r2SCAN+rVV10 gives MoCl₂F in C2/m a largest site-resolved magnetic moment of 1.44 Bohr magnetons and a volume magnetization μ0M of 0.00 T.
DFT-LDA gives SrBe2CrN4 in P31c (compare: mixture) a volume in the local-density approximation of 11.60 Å3/atom and a LDA formation energy of -1.079 eV atom⁻¹.
r2SCAN meta-GGA gives LiIrP₂ in P6₃/mmc a volume of 13.8 Å3/atom.
HSE06 hybrid DFT predicts that NaYSi₂O₄(OH)₄ in P1 has a calculated band gap of 7.12 eV.
DFT (PBE) predicts that Rb2CuMnCl6 in P42/mnm has a largest site-resolved magnetic moment of 3.69 Bohr magnetons, a volume magnetization μ0M of 0.18 T and a lowest energy among non-FM spin configurations, referenced to FM of 5.9 meV per magnetic atom.
r2SCAN+rVV10 gives HBO2 in P21 a mass per unit volume of 2.90 g/cc, an energy above the convex hull of competing phases of 132 meV per atom and a cohesive energy per atom of 5.49 eV atom⁻¹. In experiments on HBO2 (phase not stated), the density is 2.486 g/cm³.
r2SCAN+rVV10 predicts that Cs2SnGeBr6 in Cm has a calculated band gap of 0.62 eV. Experiment gives Cs2SnGeBr6 (alloy, Pm-3m) a band gap of 1.9 eV (diffuse reflectance).
HSEsol gives KAuSe₂ in P4/mbm a calculated minimum direct band gap of 1.97 eV, a mass per unit volume of 6.02 g/cc and an energy above the convex hull of competing phases of -40 meV per atom.